Computed values

We ran DFT-LDA on a 2D form of NbOSe (P63mc, no. 186) (2-layer) (remark: doubtful) and found that its work function is 5.56 eV. We ran DFT (PBEsol) on the Al(Si) defect in ordered Ge0.5Si0.5O2 (Cmmm, no. 65) (+1% biaxial strain in the (001) plane ({001} in the parent tetragonal cell), 1/4 doping) and found that its lattice constant a is 6.145 Å, its lattice constant b is 6.202 Å, its lattice constant c is 2.795 Å, its mean distance from the doped site to its 6 nearest neighbours is 1.886 Å and its change in volume per atom is 1.089 %. When a sheet of HfSSe (P3m1) (2 layers) is calculated with HSE06@PBE, the calculated band gap is 1.46 eV. When Mn2NH (R-3m, no. 166) is calculated with r2SCAN meta-GGA, the density of states within about 0.4 eV of the Fermi level is 0.481 states/eV per atom, the spin polarisation near the Fermi level is 4.04 % and the largest spin moment on one atom is 2.683 μB. We ran DFT-LDA on the (11-20) surface of TaPbSe2 (P-6m2) (5.1 Å film) and found that its mean distance to the nearest neighbour is 2.619 Å, its distance between the film's outermost nuclei is 3.758 Å and its shortest distance between two atoms is 2.468 Å. We ran DFT (PBE) on a 2D form of SnGeSSe (Pmc21, no. 26) (3-layer) and found that its hole mass (harmonic mean over directions) is 0.426 m_e. We ran HSE06@PBE on the (11-20) surface of Pb2SSe (R-3m) (8.6 Å film) and found that its electron affinity is 3.27 eV. When a marcasite-type FeSe2(010) slab (Pnnm, no. 58) (14.5 Å thick layer) is calculated with r2SCAN+rVV10 (remark: doubtful), the calculated band gap is 0.19 eV. Experiment gives bulk FeSe2 (Pnnm) a band gap of 0.9 eV. We ran r2SCAN meta-GGA on AlInGa2O6 (R3, no. 146) and found that its formation energy is -2.28 eV/atom. When the neutral C(i) defect in hcp Zr (cell size N_atoms = 36) is calculated with DFT-LDA, the density of states within about 0.4 eV of the Fermi level is 1.038 states/eV per atom. When HfSnO4 (F-43m) is calculated with DFT (PBE), the lattice constant a is 8.964 Å. We ran PBE+D4 on a HgZn2S2Se(100) slab (Imm2, no. 44) (5.9 Å thick layer) and found that its calculated band gap is 1.68 eV. When Ta2VC3 (I4/mmm, no. 139) is calculated with DFT (PBE), the elastic constant C33 is 633.5 GPa and the elastic constant C44 is 168.2 GPa. We ran r2SCAN+D3(BJ) on a 2D form of ordered In0.5Ga0.5Se (P3m1, no. 156) (1L) and found that its calculated smallest direct gap is 2.142 eV. We ran PBE+D3(BJ) on BiSbSeTe2 (P2/m) and found that its bulk modulus is 39 GPa. When β-HfNI is calculated with PBE+D3(BJ), the lattice constant a is 3.674 Å, the lattice constant c is 31.20 Å, the density is 8.726 g/cm³, the mean distance to the nearest neighbour is 2.441 Å and the mean spacing of the layers is 10.40 Å. As measured, HfNI (R-3m) has a = 3.689, c = 31.329 Å (single crystal, single-crystal X-ray diffraction).